First-principles data

PBE0@PBE gives hexagonal Tl3F2Br (P-6m2) a computed Eg of 3.5 eV.
MACE-MPA-0 (machine-learned potential) predicts that tetragonal In2TaNbO8 (I-4m2) has a formation energy of -2.1 eV atom⁻¹.
LDA predicts that rhombohedral MoSTe (R3m) (-0.8% equibiaxial strain in (0001)) has an average volume per atom of 20 Å3/atom.
LDA gives TaWMoP3 (P3m1) a lattice parameter a of 3.214 Å, a length of lattice vector c of 9.630 Å, a ρ of 10.67 g cm⁻³, a mean NN distance of 2.443 Å, a d_min(W–first shell) of 2.432 Å and a maximum first-shell bond length around tungsten of 2.442 Å.
HSE06@PBE gives trigonal InAlN2 (P3m1) (+4.5% equibiaxial strain in (0001), other strain components zero) a computed minimum vertical band gap of 1.578 eV. Experiment gives Al0.5In0.5N (alloy, wurtzite, P63mc) an optical gap of 2.56 eV (film, sputtered on sapphire, degenerate n-type 10^20-10^21 cm-3, Burstein-Moss shifted).
r2SCAN predicts that tetragonal CaSrSn2O6 (P4/mmm) (remark: doubtful: it includes the strain energy of another functional's geometry) has a formation energy of -2.5 eV atom⁻¹.
LAK gives CdGeS2 (I4/mcm) (remark: doubtful: it includes the strain energy of another functional's geometry) a formation energy of -0.2 eV atom⁻¹.
PET-MAD-S 1.6+D3(BJ) (machine-learned potential) predicts that trigonal CdZnSSe (P3m1) has a formation energy of -0.8 eV atom⁻¹.
PBEsol gives 2H-CuInO2 (P63/mmc) an average volume per atom of 14 Å3/atom. As measured, CuInO2 (R-3m) has a volume of 13.60 Å³/atom (diffraction).
PBEsol gives Hf2TiN2O (I4/mmm) a lattice parameter a of 3.135 Å, a length of lattice vector c of 13.16 Å, a ρ of 11.52 g cm⁻³, a mean NN distance of 2.174 Å, a d_min(N–first shell) of 2.163 Å and a maximum first-shell bond length around nitrogen of 2.232 Å.
SevenNet-l3i5 (machine-learned potential) predicts that tetragonal La3Si2 (P4/mbm) (-2.4% equibiaxial strain in (001)) has an energy difference ΔE with respect to the unstrained lattice of 9.585 meV/atom and a direction-averaged in-plane stress σip (positive for tension) of -2.320 GPa.
SevenNet-0 (machine-learned potential) predicts that orthorhombic SrCa3Zn2N4 (Amm2) (-0.75% equibiaxial strain in (001)) has an energy difference ΔE with respect to the unstrained lattice of 0.760 meV/atom and a direction-averaged in-plane stress σip (positive for tension) of -0.956 GPa.